First-principles data

crystal  space group  system  theory  atomic volume [A^3/atom]  experimental value
rutile vanadium(IV) oxide  P4_2/mnm  uniaxial strain ε = -1.5% along [110]  r²SCAN  9.6  unstrained VO2 (P42/mnm): volume = 9.77 Å³/atom (diffraction)
TaW3Se8  Pmm2  -1.6% biaxial strain parallel to (010)  rev-vdW-DF2  20.4  -
Ta7In  Cmmm  at 3 GPa  SevenNet-l3i5 (machine-learned potential)  18.4  -
A15 Cr3Ir  -  +3% biaxial strain parallel to (001)  r²SCAN  12.6  unstrained Cr3Ir (Pm-3n): volume = 12.71 Å³/atom (diffraction)
Fe5Pt4Co  P4/mmm  -  PET-OMat-S (machine-learned potential)  13.5  -
In8Al2As8BiSb  Pm  -  PET-MAD-S 1.6 (machine-learned potential)  28.9  -
IrPtAg3Al5  P4mm  -  BEEF-vdW  16.1  -
GdSCl  P4/nmm  -  PBEsol  20.7  -
AgAlP2SeS5  P1  -  PET-MAD-S 1.6+D3(BJ) (machine-learned potential)  20.6  -
Ag2HgSiSe2Te2  Pm  -  MACE-MPA-0 (machine-learned potential)  29.7  -
HgAsSb  P3m1  -1% biaxial strain parallel to (0001)  mBEEF  25.6  -
SrHF  P4/nmm  -  r²SCAN  16.5  -